Calculated properties

According to r²SCAN0, a neutral S vacancy in RbLaS2 in R-3m (28-atom cell) has a computed widest band gap in the vicinity of the Fermi level of 3.436 eV, a total magnetization of the cell of 0.000 Bohr magnetons and a maximum atom-resolved spin moment of 0.000 Bohr magnetons. In experiments on RbLaS2 (R-3m), the band gap is 3.84 eV (doped, band edge in photoluminescence excitation).

At the MACE-MPA-0 (machine-learned potential) level, a neutral La vacancy in La6IrO12 in R-3 (38-atom cell, from the pure elements) shows an energy of formation of 11.07 eV.

At the DFT (PBEsol) level, the (1 1 0) surface plane of TiV2Ru in F-43m, cubic (10.6 Å film) shows a vacuum work function of 4.55 eV.

According to r2SCAN meta-GGA, the (0 1 0) surface plane of KCNSe in Pbcm, orthorhombic (10.0 Å film) has an E_vac − E_VBM of 5.83 eV.

At the HSE06 hybrid DFT level, the (11-20) surface plane of Ba2AuO2Br in R-3m, rhombohedral (8.6 Å film) shows an electron affinity χ of 1.12 eV.

At the r2SCAN meta-GGA level, a neutral Ta vacancy defect (Vac_Ta) (4-fold site) in Ta5GaSi2 in I4/mcm, tetragonal (32-atom cell) shows an average outward displacement of the defect's nearest neighbors of -0.157 Å and a maximum host-atom displacement of 0.167 Å.

At the DFT (PBEsol) level, a neutral Si vacancy defect (Vac_Si) in La2Zn4Al3Si in P-4m2, tetragonal (40-atom cell) shows a DOS within ~0.4 eV of EF of 0.325 states/eV per atom.

At the GW (G0W0@r²SCAN) level, the (0 0 1) surface plane of AgBO2 in C2/c, monoclinic (5.7 Å film) shows a computed electronic band gap of 5.56 eV.

According to HSE06 hybrid DFT, the (010) surface of InGaSe3 in Cc (6.0 Å film) has a surface energy per unit area of 0.27 J/m^2.

According to SevenNet-0 (machine-learned potential), the (1 0 0) surface plane of SrMgPdSi2 in I-4m2, tetragonal (6.3 Å film) has a surface energy per unit area of 0.77 J/m^2.

At the r²SCAN+D3(BJ) level, a sheet of alpha-TiCl3 (1 layer) (remark: doubtful: the run may have ended in a false, metastable or unconverged electronic or spin state) shows a vacuum work function of 5.40 eV.

At the MACE-MPA-0 (machine-learned potential) level, LaAuCu2 in R3m, rhombohedral shows an elastic stiffness constant C44 of 23.32 GPa, a νH of 0.360, an isotropic aggregate VP of 3.465 km/s, a polycrystalline shear wave velocity of 1.620 km/s and a Debye temperature (elastic) of 197.8 K.

According to HSE06 hybrid DFT, Pb at the Na position (Pb_Na) (site 2 of 2) in Na2TaBiO6 in R3, rhombohedral (1 in 8) (remark: doubtful: it includes the strain energy of another functional's geometry) has a substitution energy E_sub of 1.89 eV.

According to r²SCAN+rVV10, Fe at the Mo position (Fe_Mo) in MoO3-II in P2_1/m, monoclinic (1 in 8) (remark: doubtful) has a computed widest band gap in the vicinity of the Fermi level of 0.868 eV and a computed highest occupied to lowest unoccupied eigenvalue gap of 0.868 eV. Experiment gives undoped MoO3 (α) a band gap of 3.0 eV (approximate, reported values vary from 2.7 to 3.2 eV).

At the mBEEF level, Pb at the Sn position (Pb_Sn) in Ag7Sn in Fm-3m, cubic (1 in 4) (remark: doubtful) shows a DOS within ~0.4 eV of EF of 0.286 states/eV per atom.

According to HSE12s, the (10-10) surface plane of Hf3Co2Au3 in P-62m, hexagonal (18.0 Å film) (remark: doubtful: it includes the strain energy of another functional's geometry) has a surface energy per unit area of 2.49 J/m^2.

At the DFT (PBEsol) level, Rb2ZrCl6 in I4/m, tetragonal (remark: doubtful) shows an isotropic aggregate VP of 2.340 km/s, a polycrystalline shear wave velocity of 1.252 km/s and a Debye temperature (elastic) of 135.7 K.

According to HSE12s, the (10-10) surface plane of Ti4Ir3 in P6_3/m, hexagonal (12.9 Å film) has a computed electronic band gap of 0.00 eV.

According to r2SCAN meta-GGA, Rh21NiPt2 in Immm has an average distance d_avg from Ni to the 12 nearest atoms of 2.658 Å.

According to r²SCAN+rVV10, the (0 1 0) surface plane of Ti3Ir2NiIn2Al in Amm2, orthorhombic (12.6 Å film) has a DOS within ~0.2 eV of EF of 0.678 states/eV per atom.

At the DFT-LDA level, Cr3W in C2/m, monoclinic shows a DOS within ~0.4 eV of EF of 0.795 states/eV per atom.

At the DFT (PBEsol) level, Pd2AuIn2 in P4/mbm, tetragonal shows a DOS within ~0.2 eV of EF of 0.319 states/eV per atom.

At the DFT (PBEsol) level, the (1 0 0) surface plane of Sr2Ga3 in Fdd2, orthorhombic (7.8 Å film) shows a surface energy per unit area of 0.73 J/m^2.

According to DFT (PBEsol), a (001) film of NbRh (about 11 Å thick, with Zr for the outermost Nb) has a DOS within ~0.2 eV of EF of 0.859 states/eV per atom.